We ran r²SCAN+D4 on colquiriite AlCaLiF₆ and found that its volume is 11.5 Å³ per atom. As measured, it has a volume of 11.63 Å³/atom (diffraction). We ran revPBE on hausmannite (Mn₃O₄) and found that its volume is 11.7 Å³ per atom. As measured, Mn3O4 (I41/amd) has a volume of 11.25 Å³/atom (295 K, diffraction). We ran r²SCAN+D4 on D024 ZrPd3 in P63/mmc and found that its volume is 15.9 Å³ per atom. Measurements on it find a volume of 15.74 Å³/atom (diffraction). When silver indium telluride (AgInTe₂) in I4̄2d is calculated with GGA-PBE, the volume is 35.1 Å³ per atom. As measured, AgInTe2 (I-42d) has a volume of 33.02 Å³/atom (diffraction).